Calculated properties

SbFeO3 (Pnma) was studied in PET-OMat-S (machine-learned potential) (remark: not the ground state), where its compression modulus equals 140 GPa.

Within MACE-MPA-0 (machine-learned potential), WN (Pnma) (remark: doubtful) is found to have a cell volume per atom of 9.9 Å³/atom. In the lab, WN (P-6m2) shows a volume of 10.23 Å³/atom (diffraction).

Within GGA-PBEsol, Fe2Mn (Immm) (remark: not the ground state; doubtful) is found to have a ν_VRH of 0.196, a longitudinal sound speed in the polycrystalline material of 6.628 km s⁻¹, a vt (polycrystal) of 4.075 km s⁻¹ and a Debye temperature from elastic wave velocities of 614.6 K.

Within r²SCAN, In3AlAs2Sb2 (Pmm2) (remark: doubtful: the gap is so narrow that the bands may be inverted) is found to have a harmonic average of the effective mass of holes over crystal directions of 0.058 m_e.

Pd2Ni12CuAg (Cmmm) was studied in BEEF-vdW, where its net magnetic moment μ equals 0.48 μB per atom.

Within HSEsol, Ti2WAl2 (C2/m) (remark: without LO-TO splitting) is found to have an ω_max(Γ) of 363 cm⁻¹.

Ga2PAs (P3m1) was studied in r²SCAN (remark: without LO-TO splitting), where its ω_max(Γ) equals 374 cm⁻¹.

Within PBEsol+U, TlNiAlF6 (P312) (+2.4% biaxial strain parallel to (0001)) is found to have a CBM effective mass of 4.07 m_e.

Sr2CdZnO2S2 (P3m1) was studied in HSE, where its lattice parameter a equals 3.966 angstrom, its c equals 12.02 angstrom, its crystallographic density Dx equals 4.554 g/cm^3 and its mean nearest-neighbour (NN) spacing equals 2.230 angstrom.

Within HISS, C20H12N4NiS8 (P-1) (at 1 GPa) is found to have a maximum local spin moment of 0.203 μ_B.

Al8N4AsP3 (Cm) (uniaxially strained by +2.25% along [010], zero transverse strain) was studied in OFR2, where its E(ε) − E(0) equals 5.070 meV atom⁻¹ and its stress along the uniaxial loading direction (positive for tension) equals 4.747 GPa.

Within evGW@r²SCAN, In5Ga3Se7S (P3m1) (+2.4% biaxial strain parallel to (0001)) is found to have a calculated direct band gap of 1.219 eV.

Within r²SCAN, Ba2Sr2Se3Te (I4/mmm) (at 6 GPa) is found to have a cell volume per atom of 31.9 Å³/atom.

AlBr2I (C2/m) was studied in vdW-DF (remark: doubtful), where its harmonic average of the effective mass of holes over crystal directions equals 2.266 m_e.

Within PET-OMat-S (machine-learned potential), Sc2Hf2Pd9Pt3 (Fmm2) is found to have an E_f of -0.94 eV per atom.

Within PBE+U, Ba2NiFe2O6 (Cmce) is found to have a lattice parameter a of 5.472 angstrom, a unit-cell edge length b of 21.08 angstrom and a c of 5.885 angstrom.

Ge5Si10C (P3m1) was studied in AM05, where its D(E) averaged from about 0.4 eV below to about 0.4 eV above EF equals 0.077 states/eV per atom.

SrAuIn (Pnma) (+0.75% biaxial strain parallel to (001)) was studied in r²SCAN, where its lattice parameter a equals 7.784 angstrom, its unit-cell edge length b equals 4.847 angstrom, its c equals 8.411 angstrom, its crystallographic density Dx equals 8.360 g/cm^3, its mean nearest-neighbour (NN) spacing equals 2.989 angstrom and its shortest bond length from Sr to its first coordination sphere equals 3.232 angstrom.

Within HSE, Pb4AsSbBr2 (P2/m) (remark: doubtful: it includes the strain energy of another functional's geometry) is found to have an E_f of -0.44 eV per atom.

C18H14O2S2 (P-1) (at 2 GPa) was studied in HSE06+D3(BJ), where its calculated bandgap equals 1.15 eV.

Within LDA, Cs3RbRhO4 (Cm) ([010], [100] shear strain component = +5.4%) is found to have a net magnetic moment μ of 0.33 μB per atom.

Within SG4, MoW2C (Cmcm) is found to have a cell volume per atom of 12.8 Å³/atom.

Within PET-OMat-S (machine-learned potential), Hf2PtSi2 (C2/m) is found to have a compression modulus of 167 GPa.

3R-MoSe2 was studied in r²SCAN+D3(BJ), where its harmonic average of the effective mass of holes over crystal directions equals 0.896 m_e. In experiments on MoSe2 (phase not stated), the hole mass is 0.67 m_e (monolayer, spin-resolved, lighter of two spin-split valence bands).